Q: What does r2SCAN meta-GGA give for CsRbBi2H2 (P1) (remark: doubtful)?
A: The energy of mixing from CsBiH and RbBiH in the C2/m structure is 4.491 meV/atom.

Q: What does MGGAC give for La2O6PbSn (R3)?
A: The calculated widest gap near the Fermi level is 3.124 eV and the calculated gap between filled and empty levels is 3.124 eV.

Q: What does BEEF-vdW give for GaRuU (P-62m)?
A: The net moment is 0.6 μB per atom.

Task: estimate the BEEF-vdW result for Cd_Y in BiO2Y2 (I4/mmm) (25% Cd doping).
Answer: density of states within about 0.4 eV of the Fermi level 0.243 states/eV per atom

Q: What does DFT (PBEsol) give for Cd_Hg× (site 1 of 2) in ordered Cd0.25Hg0.5Zn0.25Te (P1) (32-atom simulation cell, with respect to the elemental phases)?
A: The defect formation energy is -0.5 eV.

Task: estimate the EAM (force field) result for Cu8Ti (I4/mmm) (remark: without LO-TO splitting).
Answer: top optical phonon 279 cm⁻¹

Task: estimate the DFT (PBEsol) result for the (101) surface of NbPt3Al2 (P4/mmm) (13.7 Å film).
Answer: density of states within about 0.2 eV of the Fermi level 0.558 states/eV per atom

Task: estimate the DFT (PBEsol) result for Sn_In (site 3 of 3) in ordered In0.5Al0.5Sb (Pm) (on 1 of 12 sublattice sites) (remark: doubtful).
Answer: substitution energy 0.6 eV

Q: What does DFT-LDA give for the HfRhSi (010) surface (Pnma) (7.8 Å slab)?
A: The work function is 4.3 eV.

Q: What does vdW-DF-cx give for Ba2O3Pd (Immm)?
A: The volume is 17 Å³ per atom.
Experiment gives it a volume of 17.39 Å³/atom (diffraction).

Task: estimate the HSE06 hybrid DFT result for Ca2Hg2S7Zn3 (Cm).
Answer: volume 24 Å³ per atom

Task: estimate the DFT (PBEsol) result for Ga substituting for Nb (4-fold site) in Nb3Si2 (P4/mbm) (1 in 18).
Answer: substitution energy 1.0 eV